Computed values

compound  symmetry  case  theory  volume [Å^3/atom]  measured
silver copper aluminum telluride (AgCuAl2Te4)  #121  -  HSE06  29.1  -
BaAgAu2Zn intermetallic  #119  -  PBEsol  22.8  -
AlB2N3  P-4m2  +1% biaxial strain in the (001) plane  r2SCAN  7.4  -
zirconium monotelluride  #129  -  PBEsol  23.9  ZrTe (P-6m2): volume = 23.68 Å³/atom (diffraction)
beryllium selenide  #136  -1% [001] uniaxial strain  PBEsol  17.7  -
Cu3Au-type HfPt3  -  (001) in-plane biaxial strain of -1.5%  PBEsol  15.6  unstrained HfPt3 (P63/mmc): volume = 15.83 Å³/atom (diffraction)
vanadium disilicide  #70  (100) in-plane biaxial strain of -0.5%  AM05  12.3  unstrained VSi2 (P6422): volume = 12.82 Å³/atom (diffraction)
calcium zirconium phosphide (CaZrP2)  #166  -  PET-OMAD-S (machine-learned potential)  20.5  -
Ta2W3Mo  Amm2  -  r2SCAN  16.4  -
V4CuGa  Cmmm  -  HISS  13.2  -
kesterite Ag2ZnSiS4  -  -  HISS  20.8  -
yttrium scandium indium sulfide (YSc2In3S6)  #12  -  PBEsol  22.5  -
sodium rhodium sulfide (NaRhS2)  #164  -  SevenNet-0 (machine-learned potential)  18.4  -
scandium niobium phosphide (ScNbP2)  #160  -  HSE06  17.0  -
cesium rhodium telluride (CsRhTe2)  #166  -  HSE06  30.6  -
nickel molybdenum oxide (NiMoO3)  #148  -  PBEsol  9.9  -